First-principles data

Task: estimate the DFT-PBEsol result for Ca$_2$SmIr (Cmcm).
Answer: DOS near E$_F$ (about ±0.2 eV) 3.065 states/eV per atom, spin polarization near the Fermi level 82.61 % and maximum spin magnetic moment on a single atom 5.537 μ_B

Q: What does DFT (LDA) give for In$_2$AlP$_3$ (C2/m) (+2.25% biaxial strain in the (001) plane, other dimensions held)?
A: The DOS near E$_F$ (about ±0.2 eV) is 0.332 states/eV per atom.

Task: estimate the DFT-PBEsol result for BaIrRh$_2$In$_4$ (R-3m).
Answer: DOS near E$_F$ (about ±0.2 eV) 0.522 states/eV per atom, isotropic shear modulus μ (Hill approximation) 41.76 GPa, Young's modulus (Voigt–Reuss–Hill average) 106.1 GPa, second-order elastic constant C$_{11}$ 178.2 GPa, second-order elastic constant C$_{12}$ 68.61 GPa and second-order elastic constant C$_{13}$ 40.64 GPa

Q: What does LDA (VWN) give for delta-AuSn (P6$_3$/mmc)?
A: The DOS near E$_F$ (about ±0.2 eV) is 0.330 states/eV per atom and the mean magnitude of the group velocity on the Fermi surface is 11.56 10⁵ m/s.

Task: estimate the WC result for Hf3Zr3PdSb2 (P-62m) (+4.5% biaxial strain in the (0001) plane).
Answer: DOS near E$_F$ (about ±0.2 eV) 0.596 states/eV per atom

Task: estimate the DFT (LDA) result for CoTe$_5$ (Cmmm) (remark: doubtful).
Answer: DOS near E$_F$ (about ±0.2 eV) 0.408 states/eV per atom

Task: estimate the DFT (LDA) result for Pd$_5$Cu (Cmmm).
Answer: DOS near E$_F$ (about ±0.2 eV) 1.418 states/eV per atom

Q: What does DFT (LDA) give for CrAu$_8$ (I4/mmm)?
A: The DOS near E$_F$ (about ±0.2 eV) is 0.350 states/eV per atom, the spin polarization near the Fermi level is -5.56 % and the maximum spin magnetic moment on a single atom is 3.632 μ_B.

Q: What does optB88-vdW give for Hf2CoCu3Al2 (P3m1)?
A: The DOS near E$_F$ (about ±0.2 eV) is 0.542 states/eV per atom.

Q: What does DFT (LDA) give for LaIrSbO6 (P312) (-4.5% biaxial strain in the (0001) plane)?
A: The DOS near E$_F$ (about ±0.2 eV) is 0.709 states/eV per atom, the spin polarization near the Fermi level is -52.67 % and the maximum spin magnetic moment on a single atom is 0.496 μ_B.

Task: estimate the DFT (r2SCAN) result for Sr2MgCd3 (Cm) (on the lattice of Sr2MgAl3).
Answer: DOS near E$_F$ (about ±0.2 eV) 0.661 states/eV per atom, isotropic shear modulus μ (Hill approximation) 14.69 GPa, Young's modulus (Voigt–Reuss–Hill average) 40.03 GPa, Poisson's ratio ν$_H$ in the Hill approximation 0.362, longitudinal sound velocity v$_l$ (polycrystalline) 3.509 km/s and transverse elastic wave velocity in the polycrystal 1.630 km/s

Q: What does DFT (LDA) give for Cr$_3$Ni$_2$ (P4/mmm) (remark: doubtful: it relaxed to a cell whose proportions differ from the given one's by over 8%)?
A: The DOS near E$_F$ (about ±0.2 eV) is 1.350 states/eV per atom, the spin polarization near the Fermi level is -0.51 %, the second-order elastic constant C$_{11}$ is 287.4 GPa, the second-order elastic constant C$_{12}$ is 320.6 GPa, the second-order elastic constant C$_{13}$ is 182.1 GPa and the second-order elastic constant C$_{33}$ is 427.9 GPa.

Task: estimate the DFT-PBEsol result for YbScRh$_2$Te$_2$ (P-4m2).
Answer: DOS near E$_F$ (about ±0.2 eV) 0.574 states/eV per atom

Task: estimate the DFT-PBEsol result for Ba$_2$CaOsO$_6$ (I4/m) (remark: not the ground state).
Answer: DOS near E$_F$ (about ±0.2 eV) 0.518 states/eV per atom, spin polarization near the Fermi level 62.55 % and maximum spin magnetic moment on a single atom 0.797 μ_B

Task: estimate the TM result for Ru$_2$FeAl (Fm-3m) (+1.6% biaxial strain in the (110) plane) (remark: not the ground state).
Answer: DOS near E$_F$ (about ±0.2 eV) 0.678 states/eV per atom, mean magnitude of the group velocity on the Fermi surface 3.144 10⁵ m/s, spin polarization near the Fermi level 72.23 % and maximum spin magnetic moment on a single atom 2.708 μ_B

Task: estimate the r2SCAN-L result for Li$_3$PdGa$_2$Al$_3$ (P-62m) (remark: doubtful).
Answer: DOS near E$_F$ (about ±0.2 eV) 0.291 states/eV per atom

In experiments on MnGe (P213), the ordered moment is 1.81 μB (for Mn, in a model of a helix of constant moment, at 1.8 K, by neutron diffraction, on a powder).
Task: estimate the r2SCAN+SOC result for MnGe (Pm-3m).
Answer: DOS near E$_F$ (about ±0.2 eV) 0.776 states/eV per atom, maximum spin magnetic moment on a single atom 3.918 μ_B and maximum absolute site-resolved orbital moment m$_{orb}$ 0.018 μ_B

Q: What does vdW-DF3-opt2 give for CdHgZnTe3 (I4mm) (at 1 GPa)?
A: The DOS near E$_F$ (about ±0.2 eV) is 0.494 states/eV per atom.

Q: What does SCAN give for CaGa$_2$ (R-3m)?
A: The DOS near E$_F$ (about ±0.2 eV) is 0.523 states/eV per atom and the mean magnitude of the group velocity on the Fermi surface is 6.862 10⁵ m/s.

Task: estimate the GFN1-xTB (tight binding) result for NbMoS$_4$ (R3m) (+3% shear strain between [11-20] and [1-100]).
Answer: DOS near E$_F$ (about ±0.2 eV) 0.736 states/eV per atom

Q: What does DFT-PBEsol give for ordered Ge$_{0.5}$Si$_{3.5}$C (R3m) (-1.5% biaxial strain in the (11-20) plane, other dimensions held)?
A: The DOS near E$_F$ (about ±0.2 eV) is 0.114 states/eV per atom, the energy difference ΔE with respect to the unstrained lattice is 6.820 meV atom⁻¹ and the average in-plane stress (σ$_{xx}$ + σ$_{yy}$)/2 (tensile > 0) is -4.618 GPa.

Q: What does DFT (r2SCAN) give for TiTcPdAl (F-43m)?
A: The DOS near E$_F$ (about ±0.2 eV) is 0.104 states/eV per atom, the isotropic shear modulus μ (Hill approximation) is 107.7 GPa, the Young's modulus (Voigt–Reuss–Hill average) is 273.8 GPa, the second-order elastic constant C$_{11}$ is 351.9 GPa, the second-order elastic constant C$_{12}$ is 123.6 GPa and the second-order elastic constant C$_{44}$ is 103.5 GPa.

Task: estimate the DFT-PBEsol result for Ce2CuRh5B2 (I4/mmm) (remark: doubtful).
Answer: DOS near E$_F$ (about ±0.2 eV) 1.664 states/eV per atom and spin polarization near the Fermi level 43.18 %

Task: estimate the hybrid DFT (HSE06) result for CoIn (C2/m).
Answer: DOS near E$_F$ (about ±0.2 eV) 0.215 states/eV per atom, spin polarization near the Fermi level 22.70 % and maximum spin magnetic moment on a single atom 1.920 μ_B

Q: What does AM05 give for TiMoCo$_6$ (P-6m2)?
A: The DOS near E$_F$ (about ±0.2 eV) is 0.970 states/eV per atom.

Task: estimate the HSE03 result for Mn$_3$ZnGe$_2$ (P6/mmm) (on the lattice of Mn3SnGe2).
Answer: DOS near E$_F$ (about ±0.2 eV) 0.412 states/eV per atom, spin polarization near the Fermi level -57.78 % and maximum spin magnetic moment on a single atom 3.529 μ_B

Task: estimate the DFT-PBEsol result for MoCd$_6$ (Fm-3m) (remark: doubtful).
Answer: DOS near E$_F$ (about ±0.2 eV) 0.688 states/eV per atom, spin polarization near the Fermi level -17.22 % and maximum spin magnetic moment on a single atom 0.124 μ_B

Q: What does DFT (r2SCAN) give for YNi$_4$Cd (F-43m)?
A: The DOS near E$_F$ (about ±0.2 eV) is 0.663 states/eV per atom.

Task: estimate the HSE06+D3(BJ) result for alpha-SnO.
Answer: DOS near E$_F$ (about ±0.2 eV) 0.034 states/eV per atom

Q: What does DFT (r2SCAN) give for Nb$_7$Ru (Im-3m) (+1.5% uniaxial strain along [001])?
A: The DOS near E$_F$ (about ±0.2 eV) is 1.078 states/eV per atom, the energy difference ΔE with respect to the unstrained lattice is 2.154 meV atom⁻¹ and the uniaxial normal stress (compression negative) is 2.891 GPa.

Q: What does hybrid DFT (HSE06) give for Ge (Pm-3n) (remark: doubtful: the k-mesh, or the interpolation on it, may be too coarse)?
A: The DOS near E$_F$ (about ±0.2 eV) is 0.396 states/eV per atom.

Task: estimate the optB88-vdW result for Ge$_3$S$_5$Te (P3m1) (on the lattice of Hf3S5Te).
Answer: DOS near E$_F$ (about ±0.2 eV) 0.265 states/eV per atom